DFT results

HSE06 run on Cd3ZnS2Te2 [Pm], sulfur-site phosphorus (P(S)) (next to 4 Cd), site fraction 1/8 finished: calculated widest DOS gap near the Fermi level EF = 1.435 eV, calculated HOMO-LUMO energy gap ΔEHL = 0.000 eV
HSE06 run on KAgC2 [P4/mmm], neutral Ag-on-K antisite, 32-atom cell finished: calculated widest DOS gap near the Fermi level EF = 2.717 eV, calculated HOMO-LUMO energy gap ΔEHL = 2.717 eV
HSE06 run on LN-type ZnTiO3, zinc-site carbon (C(Zn)), site fraction 1/8 finished: calculated widest DOS gap near the Fermi level EF = 3.163 eV, calculated HOMO-LUMO energy gap ΔEHL = 0.000 eV, total spin magnetic moment of the cell = 2 Bohr magnetons, largest local magnetic moment (spin contribution) = 0.539 Bohr magnetons; vs lab value: undoped ZnTiO3 (R-3): band gap 3.1 eV
r2SCAN+rVV10 run on SrBi2S4 [R-3m], bismuth-site lead (Pb(Bi)), site fraction 1/8 finished: calculated widest DOS gap near the Fermi level EF = 1.219 eV, calculated HOMO-LUMO energy gap ΔEHL = 0.089 eV
LDA run on BiO2 (bismuth tetroxide) [No. 2], Ir-for-Bi substitution (6-fold site), 1-in-12 replacement finished: calculated widest DOS gap near the Fermi level EF = 0.462 eV, calculated HOMO-LUMO energy gap ΔEHL = 0.000 eV; vs lab value: undoped BiO2 (C2/c): optical gap 2.0 eV (at an unstated temperature)
DD-r2SCANH run on pyrochlore In2Ge2O7, germanium-site tungsten (W(Ge)), site fraction 1/8 (remark: doubtful: the moment doesn't fit the electron count, so bands are partly filled on this k-mesh) finished: calculated widest DOS gap near the Fermi level EF = 2.227 eV, calculated HOMO-LUMO energy gap ΔEHL = 0.000 eV, total spin magnetic moment of the cell = 1.5 Bohr magnetons, largest local magnetic moment (spin contribution) = 0.738 Bohr magnetons; vs lab value: undoped In2Ge2O7 (C2/m): band gap 4.43 eV
HSE06 run on K4Ta3NbO12 [Im-3m], neutral niobium on the tantalum site (Nb(Ta)), supercell of 40 atoms finished: calculated widest DOS gap near the Fermi level EF = 3.156 eV, calculated HOMO-LUMO energy gap ΔEHL = 3.156 eV
LC-ωPBE run on KMnF3 [Pnma] (remark: not the ground state) finished: calculated widest DOS gap near the Fermi level EF = 9.415 eV, calculated HOMO-LUMO energy gap ΔEHL = 9.415 eV, largest local magnetic moment (spin contribution) = 4.462 Bohr magnetons; vs lab value: ordered moment 4.8 μB (for Mn, give or take 0.2, at 10 K, by neutron diffraction, on a powder)
HSE06 run on CdHgTe2 [Pm], mercury-site gallium (Ga(Hg)) (site 1 of 3), site fraction 1/6 finished: calculated widest DOS gap near the Fermi level EF = 0.312 eV, calculated HOMO-LUMO energy gap ΔEHL = 0.000 eV
HSE06 run on AlB5P4As2 [P3m1] finished: calculated widest DOS gap near the Fermi level EF = 0.802 eV, calculated HOMO-LUMO energy gap ΔEHL = 0.802 eV
r2SCAN run on GaAl4P4As [I-4], phosphorus-site silicon (Si(P)), site fraction 1/16 finished: calculated widest DOS gap near the Fermi level EF = 1.645 eV, calculated HOMO-LUMO energy gap ΔEHL = 0.000 eV
sX-LDA run on SnPt2S2Se4 [C2/m] finished: calculated widest DOS gap near the Fermi level EF = 0.569 eV, calculated HOMO-LUMO energy gap ΔEHL = 0.569 eV
HSE06 run on kesterite Cu2ZnGeTe4, zinc-site gallium (Ga(Zn)), site fraction 1/4 finished: calculated widest DOS gap near the Fermi level EF = 0.344 eV, calculated HOMO-LUMO energy gap ΔEHL = 0.000 eV
r2SCAN run on CuFeBr2I2 [P1], S substituting for I (site 1 of 2), 1 in 8 (remark: doubtful) finished: calculated widest DOS gap near the Fermi level EF = 0.431 eV
DD-r2SCANH run on CuCNS [P63mc], Nb substituting for Cu, 1 in 8 (remark: doubtful) finished: calculated widest DOS gap near the Fermi level EF = 1.962 eV; vs lab value: undoped CuCNS (P63mc): band gap 3.6 eV
MS-B86bl run on hexagonal GeSb4Te7 [P-3m1], Al substituting for Sb (site 2 of 2), 1 in 16 finished: calculated widest DOS gap near the Fermi level EF = 0.429 eV, calculated HOMO-LUMO energy gap ΔEHL = 0.429 eV; vs lab value: GeSb4Te7 (amorphous): optical gap 0.5 eV (film, optical transmission)
HSE06 run on NaHgPO4 [Cmcm], Si substituting for P, 1 in 4 finished: calculated widest DOS gap near the Fermi level EF = 2.003 eV, calculated HOMO-LUMO energy gap ΔEHL = 0.760 eV, total spin magnetic moment of the cell = 1 Bohr magnetons, largest local magnetic moment (spin contribution) = 0.395 Bohr magnetons
PBEsol run on LiZrCoGe [F-43m], neutral cobalt monovacancy (V(Co)), supercell of 32 atoms finished: calculated widest DOS gap near the Fermi level EF = 0.706 eV, calculated HOMO-LUMO energy gap ΔEHL = 0.000 eV
DSH run on In2Ti2O7 [C2/m] finished: calculated widest DOS gap near the Fermi level EF = 5.857 eV, calculated HOMO-LUMO energy gap ΔEHL = 5.857 eV
PBE0 run on YSc2Al3N6 [P-3m1], nitrogen-site carbon (C(N)) (next to 6 Al), site fraction 1/24 finished: calculated widest DOS gap near the Fermi level EF = 1.522 eV, calculated HOMO-LUMO energy gap ΔEHL = 1.522 eV, total spin magnetic moment of the cell = 1 Bohr magnetons, largest local magnetic moment (spin contribution) = 0.476 Bohr magnetons
HSE06+D3(BJ) run on Sc2H2ClBr3 [P3m1], Se substituting for Br (site 3 of 3), 1 in 12 (remark: doubtful: the cells may be in different spin or electronic states, so their differences needn't come from the stated change) finished: calculated widest DOS gap near the Fermi level EF = 3.163 eV, calculated HOMO-LUMO energy gap ΔEHL = 0.000 eV, total spin magnetic moment of the cell = 0.500 Bohr magnetons, largest local magnetic moment (spin contribution) = 0.240 Bohr magnetons
PBE0 run on GaAl3P2As2 [R3m] finished: calculated widest DOS gap near the Fermi level EF = 2.774 eV, calculated HOMO-LUMO energy gap ΔEHL = 2.774 eV
N12-SX run on AgHS [Ama2] finished: calculated widest DOS gap near the Fermi level EF = 2.058 eV, calculated HOMO-LUMO energy gap ΔEHL = 2.058 eV
r2SCAN run on Si8Ge3Sn5 [P1], Pb substituting for Sn (next to 1 Ge and 3 Si), 1 in 10 finished: calculated widest DOS gap near the Fermi level EF = 0.255 eV, calculated HOMO-LUMO energy gap ΔEHL = 0.255 eV
HSE12s run on Cs4Al4AsTe7 [P1], far pair finished: calculated widest DOS gap near the Fermi level EF = 1.525 eV, calculated HOMO-LUMO energy gap ΔEHL = 1.362 eV, total spin magnetic moment of the cell = 2 Bohr magnetons, largest local magnetic moment (spin contribution) = 0.419 Bohr magnetons
optB86b-vdW run on rock-salt PbTe [Fm-3m] finished: calculated widest DOS gap near the Fermi level EF = 0.796 eV, calculated HOMO-LUMO energy gap ΔEHL = 0.796 eV; vs lab value: band gap 0.32 eV (direct)
rev-vdW-DF2 run on Sr2HgP2 [Cmc21], strontium-site sodium (Na(Sr)) (5-fold site), 25% Na-doped finished: calculated widest DOS gap near the Fermi level EF = 0.468 eV, calculated HOMO-LUMO energy gap ΔEHL = 0.000 eV
HSE06 run on BaH2O7Br2 [C2/c] finished: calculated widest DOS gap near the Fermi level EF = 6.213 eV, calculated HOMO-LUMO energy gap ΔEHL = 6.213 eV
B3LYP run on Sr2AlSbO6 [Fm-3m], neutral antimony monovacancy (V(Sb)), supercell of 40 atoms finished: calculated widest DOS gap near the Fermi level EF = 3.235 eV, largest local magnetic moment (spin contribution) = 0.563 Bohr magnetons
r2SCAN+D3(BJ) run on monoclinic InVO4 [C2/m], indium-site germanium (Ge(In)) (site 2 of 2), site fraction 1/4 finished: calculated widest DOS gap near the Fermi level EF = 2.562 eV, calculated HOMO-LUMO energy gap ΔEHL = 0.251 eV
r2SCAN0 run on LaCu3S3 [R-3], lanthanum-site yttrium (Y(La)), site fraction 1/4 finished: calculated widest DOS gap near the Fermi level EF = 3.081 eV, calculated HOMO-LUMO energy gap ΔEHL = 3.081 eV
AK13 run on Al3As2Sb [P63mc] finished: calculated widest DOS gap near the Fermi level EF = 1.717 eV, calculated HOMO-LUMO energy gap ΔEHL = 1.717 eV